Simulation summary

DFT-r2SCAN predicts that CuO₄Sn₃ (P4mm) has a density of states within about 0.2 eV of the Fermi energy of 0.201 states/eV per atom.
DFT-PBEsol predicts that W2CoAl5 (P4/mmm) has a ρ of 8.169 g cm⁻³, a mean nearest-neighbour distance of 2.642 Å, an a of 3.736 Å, a cell parameter along the c axis of 8.177 Å and an average distance from the Co site to its 12 nearest neighbors of 2.680 Å.
DFT-PBEsol predicts that O₃VY (Imma) (+2% uniaxial strain parallel to [010]) has an a of 5.343 Å, a unit-cell parameter b of 7.836 Å, a cell parameter along the c axis of 5.325 Å, a ρ of 5.597 g cm⁻³, a mean nearest-neighbour distance of 2.022 Å and a shortest O nearest-neighbour distance of 1.955 Å.
optB88-vdW gives SbI3Cl8 (P-1) (-0.5% uniaxial strain along [100]) (remark: doubtful) an electron effective mass of 2.00 m₀.
PET-MAD-S 1.6+D3(BJ) (machine-learned potential) predicts that Ca₂O₆SnZr (Fm3̄m) (under 15 GPa) (remark: without LO-TO splitting) has a maximum zone-center phonon frequency (no LO-TO splitting) of 1001 cm^-1.
DFT-PBE predicts that BiNa₆P (P6̄m2) (remark: doubtful) has a G_VRH of 9.17 GPa, a Young's modulus (Voigt–Reuss–Hill average) of 23.93 GPa, an elastic tensor component C11 of 35.04 GPa, an elastic tensor component C12 of 21.66 GPa, an elastic tensor component C13 of 5.17 GPa and an elastic tensor component C33 of 50.50 GPa.
DFT-PBEsol predicts that ordered In₀.₅Ga₀.₂₅Al₀.₂₅N (P3m1) (+1.6% biaxial strain parallel to (0001)) has a hole conductivity effective mass (directional harmonic mean) of 0.271 m₀, a strain energy of 6.009 meV per atom and a mean biaxial stress (tension positive) of 4.619 GPa.
DFT (LDA) predicts that TiZrS4 (P3m1) has a calculated smallest direct gap of 0.315 eV.
DFT-PBEsol predicts that Ag₂Al₃ (P3̄m1) has a V/N of 17.5 Å³/atom.
rigid-ion Morse (force field) predicts that GeO₄Zr (I4̄m2) (under 4 GPa) (remark: doubtful: it relaxed to a cell whose proportions differ from the given one's by over 8%) has a V/N of 12.1 Å³/atom. As measured, GeO4Zr (I41/a) at ambient pressure has a volume of 10.41 Å³/atom (diffraction).
DFT (LDA) predicts that ordered Sn₃P₀.₅As₁.₅ (R3̄m) (under 0.5 GPa) (remark: doubtful) has a density of states within about 0.2 eV of the Fermi energy of 0.282 states/eV per atom.
optB88-vdW gives W2Mo2Se3Te5 (P3m1) (-1.6% biaxial strain in the (0001) plane) a calculated smallest direct gap of 0.164 eV.
DFT-PBEsol gives Cs2Pb2Cl3Br3 (P-4m2) (at 2 GPa) a hole conductivity effective mass (directional harmonic mean) of 0.117 m₀.
rev-vdW-DF2 predicts that AuInO (Pma2) has a density of states within about 0.4 eV of the Fermi energy of 0.167 states/eV per atom.
PET-OMAD-S+D3(BJ) (machine-learned potential) predicts that WMoS2Te2 (P3m1) (-3% biaxial strain in the (0001) plane) has a strain energy of 25.85 meV per atom and a mean biaxial stress (tension positive) of -7.541 GPa.
MACE-MPA-0+D3(BJ) (machine-learned potential) predicts that ordered Hf₀.₅Zr₀.₅S₁.₅Se₀.₅ (P3m1) (-1% uniaxial strain parallel to [0001]) has a V/N of 22.2 Å³/atom.
SevenNet-l3i5+D3(BJ) (machine-learned potential) predicts that AlLa₅O₉ (R3) has a G_VRH of 18.65 GPa, a Young's modulus (Voigt–Reuss–Hill average) of 52.70 GPa, an elastic tensor component C11 of 171.3 GPa, an elastic tensor component C12 of 98.74 GPa, an elastic tensor component C13 of 70.97 GPa and an elastic tensor component C33 of 117.0 GPa.
PET-MAD-S 1.6+D3(BJ) (machine-learned potential) predicts that ordered In₀.₅Ga₀.₅S₀.₂₅Se₀.₇₅ (P3m1) (+2% biaxial strain parallel to (0001)) has a lowest ω_opt(Γ) (< 0 if imaginary) of 20.47 cm^-1.
SevenNet-0 (machine-learned potential) predicts that AuBr₆Cs₂In (Fm3̄m) (same cell size and shape as Cs₂AgInBr₆) has a lowest ω_opt(Γ) (< 0 if imaginary) of -71.66 cm^-1.
PW91 predicts that Co₃Ir₃MoTi (P4̄m2) (+2% biaxial (001) strain at constant perpendicular cell length) has a density of states within about 0.2 eV of the Fermi energy of 0.712 states/eV per atom.
HSE06@PBE gives Ge2SiN4 (Pm) (+1.2% shear strain between [001] and [010]) a calculated energy gap of 4.39 eV.
DFT-r2SCAN predicts that C₃HfTaV (P3m1) (remark: doubtful: it includes the strain energy of another functional's geometry) has a formation enthalpy of -0.80 eV/atom.
GFN1-xTB (tight binding) predicts that ZrSi4C3Ge2 (R3m) (at 9 GPa) (remark: doubtful: this method may have relaxed the cell to another structure than the given one) has a density of states within about 0.2 eV of the Fermi energy of 0.445 states/eV per atom.
PET-MAD-S 1.6 (machine-learned potential) predicts that CNNbV (P6̄m2) (remark: without LO-TO splitting) has a maximum zone-center phonon frequency (no LO-TO splitting) of 704 cm^-1.